PbGe11Si2 (R3m) by PET-OMat-S (machine-learned potential) => volume 24.5 Å³/atom
ZnGa4As4S (R3m) by r²SCAN => volume 22.2 Å³/atom
Ga3Al2P4Sb (Imm2) by HSE06 => volume 22.0 Å³/atom
vacancy-ordered double perovskite Cs2SnCl6 (Fm-3m) by r²SCAN => volume 31.8 Å³/atom; vs experiment: volume 30.97 Å³/atom (diffraction)
FeNi2Ga (P4/mmm) by r²SCAN (remark: doubtful) => volume 11.7 Å³/atom
UO2Br (Cmcm), +2.4% strain applied along the [100] axis by MACE-MPA-0+D3(BJ) (machine-learned potential) => volume 20.9 Å³/atom; vs experiment: unstrained UO2Br (Cmcm): volume 20.63 Å³/atom (diffraction)
Cu5AuAg2In6Sn2 (Fmm2) by PBEsol => volume 18.6 Å³/atom
PbCdF4 (P4/mmm), at 15 GPa by PBEsol => volume 13.1 Å³/atom